{"formula": "RuIn3", "sg": "P42/mnm", "case": "(100) surface, 10.5 Å film", "xc": "vdW-DF2", "work function Φ [eV]": 3.99}
{"formula": "Pt", "sg": "I4/mmm", "case": "(110) surface, 16.6 Å film", "experiment": "Pt (Fm-3m): work function 5.4 eV ((110) face)", "xc": "LDA", "work function Φ [eV]": 5.96}